{"compound": "ordered BCl0.5Br2.5", "space_group": "Pm", "system": "at 4 GPa", "method": "HSE06+D3", "V/N [Å3/atom]": 24.0}
{"compound": "InNaCs2H6", "space_group": "Fm-3m", "method": "DFT (PBEsol)", "V/N [Å3/atom]": 16.6}
{"compound": "RbLiCu2Br4", "space_group": "I222", "method": "r2SCAN meta-GGA", "ΔEf [eV atom⁻¹]": -1.19}
{"compound": "InAlAsBi", "space_group": "P222_1", "method": "r2SCAN meta-GGA", "volumetric mass density [g/cm3]": 5.877, "nearest-neighbor distance averaged over all atoms [Å]": 2.617, "a-axis length [Å]": 6.221, "lattice constant b [Å]": 6.247, "c-axis length [Å]": 6.190, "average nearest-neighbor distance at the 4-coordinate Bi site [Å]": 2.788}
{"compound": "Bi2Te2S", "space_group": "C2/m", "method": "r²SCAN+D3(BJ)", "V/N [Å3/atom]": 31.8, "expt.": "Bi2Te2S (R-3m): volume 32.29 Å³/atom (diffraction)"}
{"compound": "RhKTe2", "space_group": "C2/m", "method": "r2SCAN meta-GGA", "frequency of the highest optical mode at Γ in the computed cell [cm⁻¹]": 194.0}
{"compound": "PbHgCu2Se4", "space_group": "I-42m", "method": "PET-OMat-S (machine-learned potential)", "stiffness matrix element C44 [GPa]": 23.36, "Poisson's ratio νH in the Hill approximation": 0.351, "polycrystalline longitudinal sound velocity [km s⁻¹]": 3.267, "isotropic aggregate VS [km s⁻¹]": 1.564, "elastic Debye temperature θD [K]": 176.0}
{"compound": "ordered ZnS0.2Se0.8", "space_group": "I-4", "method": "PET-OMat-S (machine-learned potential)", "Hill-averaged shear modulus GH [GPa]": 28.78, "Hill Young's modulus EH [GPa]": 74.12, "stiffness matrix element C11 [GPa]": 90.02, "stiffness matrix element C12 [GPa]": 38.53, "stiffness matrix element C13 [GPa]": 46.10, "stiffness matrix element C33 [GPa]": 82.25}
{"compound": "ZrMoCo4", "space_group": "F-43m", "method": "r2SCAN meta-GGA", "volumetric mass density [g/cm3]": 9.334, "nearest-neighbor distance averaged over all atoms [Å]": 2.504, "a-axis length [Å]": 6.701, "average nearest-neighbor distance at the 16-coordinate Zr site [Å]": 2.809}
{"compound": "moissanite-6H (carborundum)", "system": "+3% biaxial strain in the (11-20) plane, other dimensions held", "method": "WC", "calculated smallest direct gap [eV]": 2.915, "expt.": "unstrained SiC (cubic, F-43m): smallest direct gap 6.0 eV (300 K)"}
{"compound": "ordered Sr0.5Ca0.5I2", "space_group": "P2/m", "system": "+1% biaxial strain in the (100) plane", "method": "rev-vdW-DF2", "E_strain [meV/atom]": 0.795, "average in-plane stress (tensile positive) [GPa]": 0.290}
{"compound": "akimotoite (MgSiO3)", "space_group": "R-3", "system": "+1.5% uniaxial strain along [0001]", "method": "DFT (PBEsol)", "E_strain [meV/atom]": 1.841, "σ (uniaxial, tension positive) [GPa]": 4.840}
{"compound": "Ag4Cl3Br", "space_group": "I-42m", "system": "+1.5% uniaxial strain along [001]", "method": "r2SCAN meta-GGA", "⟨ε⊥⟩ [%]": -0.758}
{"compound": "ceria (CeO2)", "space_group": "Fm-3m", "method": "PBEsol+D4", "calculated smallest direct gap [eV]": 2.106, "expt.": "smallest direct gap 3.27 eV (cubic fluorite, powder, UV-vis absorption)"}
{"compound": "Co5WTi4", "space_group": "P4/mmm", "method": "DFT (PBEsol)", "remark": "doubtful", "net spin moment [μB per atom]": 0.02}
{"compound": "CSi3", "space_group": "C2/m", "method": "PET-OMat-S (machine-learned potential)", "remark": "without LO-TO splitting", "highest Γ-point phonon frequency [cm⁻¹]": 786}
{"compound": "ordered RbCd0.5Hg0.5Sb", "space_group": "P-6m2", "method": "SCAN", "V/N [Å3/atom]": 36.7}
{"compound": "Ga2In2N3Sb", "space_group": "R3m", "system": "at 16 GPa", "method": "r2SCAN meta-GGA", "volumetric mass density [g/cm3]": 7.306, "nearest-neighbor distance averaged over all atoms [Å]": 2.061, "shortest Ga–neighbor distance in the first coordination shell [Å]": 1.883, "maximum first-shell bond length around gallium [Å]": 1.964, "volumetric strain [%]": -12.25}
{"compound": "CuIrSc2", "space_group": "Fm-3m", "method": "DFT (PBEsol)", "bulk modulus K [GPa]": 138}
{"compound": "RuNiLaSi2", "space_group": "I-4m2", "system": "on the lattice of LaNiRuGe2", "method": "r2SCAN meta-GGA", "average DOS within approximately ±0.2 eV of the Fermi level [states/eV per atom]": 0.576, "free-carrier plasma energy averaged over all directions [eV]": 4.023, "in-plane Drude plasma frequency [eV]": 3.438, "Drude ħω_p (c-axis component) [eV]": 4.991, "mean ρ0 × λ over crystal directions [10⁻¹⁶ Ω m²]": 14.56, "ρλ perpendicular to the c-axis [10⁻¹⁶ Ω m²]": 18.29}
{"compound": "TiPt2S2Se4", "space_group": "P3m1", "system": "-1.5% biaxial strain in the (0001) plane", "method": "r²SCAN-L", "remark": "doubtful: the gap is so narrow that the bands may be crossed or inverted", "calculated band gap [eV]": 0.03}
{"compound": "aluminium antimonide", "system": "+2% uniaxial strain along [110]", "method": "HSE06 hybrid DFT", "lowest optical-branch frequency at the BZ center (negative for an imaginary mode) [cm⁻¹]": 314.1}
{"compound": "Na2LiTaS4", "space_group": "P-42m", "method": "DFT-LDA", "remark": "without LO-TO splitting", "highest Γ-point phonon frequency [cm⁻¹]": 470}
{"compound": "VTi3Zr2O2", "space_group": "Imm2", "system": "-3.6% uniaxial strain along [010]", "method": "r2SCAN meta-GGA", "V/N [Å3/atom]": 14.1}
{"compound": "distrontium silicate", "space_group": "Fddd", "method": "DFT (PBEsol)", "me* [m₀]": 0.42}
{"compound": "AlBP2", "space_group": "P3m1", "method": "r2SCAN meta-GGA", "volumetric mass density [g/cm3]": 2.593, "nearest-neighbor distance averaged over all atoms [Å]": 2.108, "a-axis length [Å]": 3.511, "c-axis length [Å]": 11.96, "average nearest-neighbor distance at the 4-coordinate Al site [Å]": 2.284}
{"compound": "PbSnNb10", "space_group": "C2/m", "method": "mTASK", "average DOS within approximately ±0.4 eV of the Fermi level [states/eV per atom]": 0.707}
{"compound": "ordered PbGeS1.5Se0.5", "space_group": "R-3m", "method": "AK13", "remark": "doubtful", "me* [m₀]": 0.26}
{"compound": "Mo4Pt", "space_group": "R-3m", "method": "PET-OMat-S (machine-learned potential)", "remark": "without LO-TO splitting", "highest Γ-point phonon frequency [cm⁻¹]": 211}
{"compound": "HfTiMnNi", "space_group": "P4mm", "method": "OFR2", "calculated band gap [eV]": 0.00}
{"compound": "HfBaAs2", "space_group": "P6_3/mmc", "method": "r2SCAN meta-GGA", "average DOS within approximately ±0.2 eV of the Fermi level [states/eV per atom]": 0.142}
{"compound": "silver antimony ditelluride", "space_group": "Pnma", "method": "BLYP", "remark": "doubtful: it includes the strain energy of another functional's geometry", "ΔEf [eV atom⁻¹]": -0.01, "expt.": "AgSbTe2 (Fm-3m): formation enthalpy -44.5 kJ/mol (298 K, EMF)"}